Calculated properties

Within HSE06+D3(BJ), Pt2S8Se2Sn3 (No. 156) is found to have a computed widest DOS gap near the Fermi level EF of 1.086 eV and a computed electronic gap between occupied and empty levels of 1.086 eV.

Within DFT-PBEsol, RbScTl2Cl6 (R3) is found to have a computed widest DOS gap near the Fermi level EF of 3.531 eV and a computed electronic gap between occupied and empty levels of 3.531 eV.

ordered Cd0.5Zn0.5S0.25Se0.75 (No. 156) was studied in DD-r2SCANH, where its computed widest DOS gap near the Fermi level EF equals 2.332 eV and its computed electronic gap between occupied and empty levels equals 2.332 eV.

P substituting for O (2-fold site) in wolframite-type InVO4 (P2/c) (12.5% P) was studied in DFT-HSE06 (remark: doubtful), where its computed widest DOS gap near the Fermi level EF equals 1.360 eV.

HfS2Se2Sn (No. 156) was studied in HSE06+D3(BJ), where its computed widest DOS gap near the Fermi level EF equals 1.177 eV and its computed electronic gap between occupied and empty levels equals 1.177 eV.

Within DFT (LDA), a neutral Te vacancy (site 1 of 3) in Zn8SSeTe6 (Pmm2) (32-atom cell) is found to have a computed widest DOS gap near the Fermi level EF of 1.282 eV and a computed electronic gap between occupied and empty levels of 1.282 eV.

Within DFT-HSE06, K at the Rb position (5-fold site) in Rb2S3Si (No. 12) (1/12 substitution) is found to have a computed widest DOS gap near the Fermi level EF of 3.924 eV and a computed electronic gap between occupied and empty levels of 3.924 eV.

Cd at the Tl position (6-fold site) in AgF6NaTl2 (No. 146) (1/6 substitution) was studied in DFT-HSE06, where its computed widest DOS gap near the Fermi level EF equals 2.223 eV, its computed electronic gap between occupied and empty levels equals 2.223 eV, its total spin moment per cell equals 1 Bohr magnetons and its highest spin magnetic moment among all atomic sites equals 0.641 Bohr magnetons.

Within DFT-r2SCAN, vanadium at the Nb position (site 2 of 2) in GeNb2O6 (No. 9) (1/8 substitution) is found to have a computed widest DOS gap near the Fermi level EF of 1.455 eV and a computed electronic gap between occupied and empty levels of 1.455 eV.

Te at the Se position in In2MgSe4 (No. 82) (1/20 substitution) was studied in HISS, where its computed widest DOS gap near the Fermi level EF equals 2.600 eV and its computed electronic gap between occupied and empty levels equals 2.600 eV.

Within DFT-HSE06, Cu2S4Tl2Zr (No. 2) is found to have a computed widest DOS gap near the Fermi level EF of 1.191 eV and a computed electronic gap between occupied and empty levels of 1.191 eV.

ordered Sc0.25In0.75N (No. 160) was studied in DFT-HSE06, where its computed widest DOS gap near the Fermi level EF equals 1.316 eV and its computed electronic gap between occupied and empty levels equals 1.316 eV.

A neutral Al monovacancy (site 1 of 3) in Al3Ga2In2N7 (No. 160) (simulation box of 42 atoms) was studied in DFT-HSE06, where its computed widest DOS gap near the Fermi level EF equals 0.335 eV, its computed electronic gap between occupied and empty levels equals 0.335 eV, its total spin moment per cell equals 3 Bohr magnetons and its highest spin magnetic moment among all atomic sites equals 0.600 Bohr magnetons.

Within B1WC, ordered Hf0.5Zr0.5S0.75Se1.25 (No. 1) is found to have a computed widest DOS gap near the Fermi level EF of 1.082 eV and a computed electronic gap between occupied and empty levels of 1.082 eV.

Within r2SCAN+SOC, a neutral Zn vacancy (site 3 of 5) in HgZn5S6 (P3m1) (36-atom cell) is found to have a computed widest DOS gap near the Fermi level EF of 1.560 eV and a computed electronic gap between occupied and empty levels of 0.000 eV.

Within r2SCAN0, a neutral Cd antisite on the Hg site in ordered Cd0.75Hg0.25S0.75Se0.25 (No. 38) (simulation box of 32 atoms) is found to have a computed widest DOS gap near the Fermi level EF of 2.416 eV and a computed electronic gap between occupied and empty levels of 2.416 eV.

A neutral O vacancy (2-fold site) in BaCa2As2O8 (R-3) (26-atom cell) was studied in SCAN+rVV10, where its computed widest DOS gap near the Fermi level EF equals 3.262 eV and its computed electronic gap between occupied and empty levels equals 3.262 eV.

Within DSH, Ru substituting for Al in ScAlO3 perovskite (Pnma) (1 in 8) is found to have a computed widest DOS gap near the Fermi level EF of 4.024 eV, a computed electronic gap between occupied and empty levels of 4.024 eV, a total spin moment per cell of 1 Bohr magnetons and a highest spin magnetic moment among all atomic sites of 0.893 Bohr magnetons.

In the lab, undoped Ba2O5W (Pnma) shows a band gap of 3.9 eV (powder, UV-vis diffuse reflectance). Within DFT-HSE06, Li at the W position in Ba2O5W (No. 62) (1/4 substitution) is found to have a computed widest DOS gap near the Fermi level EF of 2.351 eV, a computed electronic gap between occupied and empty levels of 1.185 eV, a total spin moment per cell of 1 Bohr magnetons and a highest spin magnetic moment among all atomic sites of 0.541 Bohr magnetons.

In experiments on undoped GaInO4Zn (R-3m), the band gap is 3.27 eV (powder, optical gap). Within AK13, Hg at the In position in GaInO4Zn (No. 160) (1/4 substitution) is found to have a computed widest DOS gap near the Fermi level EF of 1.852 eV and a computed electronic gap between occupied and empty levels of 0.000 eV.

Cd15Mg6Sb2Te19 (No. 8) (short dopant–dopant distance) was studied in DFT-HSE06 (remark: doubtful), where its computed widest DOS gap near the Fermi level EF equals 1.284 eV.

Within DFT-r2SCAN, Te at the I position in AuIN2Sr4 (No. 166) (1/4 substitution) (remark: doubtful) is found to have a computed widest DOS gap near the Fermi level EF of 0.686 eV.

Experiment gives undoped ZnTiO3 (R-3) a band gap of 3.1 eV. Within HSEsol, Ir substituting for Ti in LiNbO3-type ZnTiO3 (R3c) (1 in 8) (remark: doubtful) is found to have a computed widest DOS gap near the Fermi level EF of 1.539 eV.

A neutral In antisite on the S site in ordered In0.25Ga0.75Te0.75S0.25 (No. 156) (simulation box of 32 atoms) was studied in SOGGA11-X (remark: doubtful: a missing or small moment may come from starting with too little spin, or none), where its computed widest DOS gap near the Fermi level EF equals 0.339 eV, its computed electronic gap between occupied and empty levels equals 0.000 eV, its total spin moment per cell equals 0.000 Bohr magnetons and its highest spin magnetic moment among all atomic sites equals 0.000 Bohr magnetons.